Ca6Sn2O (#225) by SevenNet-l3i5+D3(BJ) (machine-learned potential) -> V/N 25.6 Å^3/atom
Al4NP3 (#160) by MACE-MPA-0+D3(BJ) (machine-learned potential) -> V/N 17.6 Å^3/atom
Pt3Sb2 (Ibam) by DFT (PBEsol) -> V/N 18.9 Å^3/atom
Sc3SbSe2 (#15) by MACE-MPA-0 (machine-learned potential) -> V/N 22.1 Å^3/atom
Hf3ZrRu4Co16 (#215) by PET-OMat-S (machine-learned potential) -> V/N 12.9 Å^3/atom
KRb5Au2Br4 (#12) by DFT (r2SCAN) -> V/N 40.9 Å^3/atom
HfZr3Se4H8 (R3m) by DFT (r2SCAN) -> V/N 12.3 Å^3/atom
V2Ru (#164) by MACE-MPA-0 (machine-learned potential) -> V/N 13.5 Å^3/atom
La2YNi2B2N3 (#139) by DFT (r2SCAN) -> V/N 13.4 Å^3/atom
ZrMo2O8 (C2/m) by r²SCAN+D3(BJ) -> V/N 14.5 Å^3/atom; vs expt.: ZrMo2O8 (C2/c): volume = 13.00 Å³/atom (diffraction)
MgPbS2 (#12) by hybrid DFT (HSE06) -> V/N 22.0 Å^3/atom
AuAlS2 (R-3m) by DFT (r2SCAN) -> V/N 19.4 Å^3/atom
Mo2WPt12 (I4/m) by DFT (PBEsol) -> V/N 15.0 Å^3/atom
Ba2Co3O5 (#71) by rigid-ion Morse (force field) (remark: doubtful: it relaxed to a cell whose proportions differ from the given one's by over 8%) -> V/N 14.4 Å^3/atom
In2Ga4Te3Se3 (#8) by rev-vdW-DF2 -> V/N 29.3 Å^3/atom
Nb4CrN5 (#87) by DFT (PBEsol) -> V/N 10.2 Å^3/atom